Calculated properties

Crystal; Space group; System; Theory; Remark; Highest Γ-point phonon frequency [cm^-1]; lab value
MgO; F-43m, no. 216; -; GGA-PBEsol; without LO-TO splitting; 499; MgO (rocksalt, Fm-3m): highest zone-centre phonon = 396 cm⁻¹ (single crystal, 300 K, infrared spectroscopic ellipsometry)
MgCd; Fd-3m, no. 227; -; GGA-PBE; without LO-TO splitting; 242; -
Zr3GeO8; P-43m, no. 215; -; rigid-ion Morse (force field); without LO-TO splitting; 901; -
Co2NiPt3; P-3m1; -; PET-OMat-S (machine-learned potential); without LO-TO splitting; 211; -
gamma-ZrH; P42/mmc; at 12 GPa; GGA-PBE; without LO-TO splitting; 1455; -
B11 ZrAg; P4/nmm; -; GGA-PBEsol; without LO-TO splitting; 213; -
In4Se3S; P3m1, no. 156; -; MACE-MPA-0+D3(BJ) (machine-learned potential); without LO-TO splitting; 265; -
PbSi2C3; P3m1, no. 156; -; PBEsol+D3; without LO-TO splitting; 876; -
ZrTiO4; P21212, no. 18; -; GGA-PBE; without LO-TO splitting; 760; ZrTiO4 (zirconium titanate, Zr/Ti disordered, Pbcn): highest zone-centre phonon = 790 cm⁻¹ (powder, Raman spectroscopy)
K2HgTiTe4; I-42m, no. 121; under biaxial strain of -4.5% in the (001) plane; GGA-PBE; without LO-TO splitting; 249; -
WO3; Pm-3m, no. 221; +0.8% axial strain in the [001] direction; GGA-PBEsol; without LO-TO splitting; 578; -
β-brass (CuZn); Pm-3m, no. 221; under 10 GPa pressure; rSCAN; without LO-TO splitting; 235; -
InGaS2; R3m, no. 160; -; PBE+D3(BJ); without LO-TO splitting; 328; -
B2 CoAl; Pm-3m; -2% biaxial strain in the (001) plane; PET-OMat-S (machine-learned potential); without LO-TO splitting; 338; -
MnFe2Co9; P4/mmm, no. 123; -; MEAM (force field); without LO-TO splitting; 278; -
SrTiO3; P4mm; -; GGA-PBE; without LO-TO splitting; 542; SrTiO3 (cubic perovskite, Pm-3m): highest zone-centre phonon = 544 cm⁻¹ (single crystal, 300 K, infrared ellipsometry)
SrSe; Fm-3m, no. 225; -; LDA; without LO-TO splitting; 144; zone-centre TO phonon = 141 cm⁻¹
HfTi3; P4/mmm, no. 123; strained +2.25% in shear between [110] and [001]; PET-OMAD-S (machine-learned potential); without LO-TO splitting; 216; -
Sn3Si5; P3m1, no. 156; -; GFN1-xTB (tight binding); without LO-TO splitting; 444; -
wurtzite InN; P63mc; -; SevenNet-l3i5+D3(BJ) (machine-learned potential); without LO-TO splitting; 567; InN (F-43m): highest zone-centre phonon = 457 cm⁻¹ (film, Raman scattering)
cubic BaF2; Fm-3m; +1.6% uniaxial strain along [111]; GGA-PBE; without LO-TO splitting; 229; unstrained BaF2 (fluorite, Fm-3m): highest zone-centre phonon = 240.9 cm⁻¹ (single crystal, 300 K, Raman spectroscopy)
Zn4S2SeTe; P3m1; -; Stillinger-Weber (force field); without LO-TO splitting; 446; -
Pb2SnZrO6; P4/mmm; -; GGA-PBEsol; without LO-TO splitting; 749; -
In2NAs; Pmn21; -; MACE-MPA-0 (machine-learned potential); without LO-TO splitting; 463; -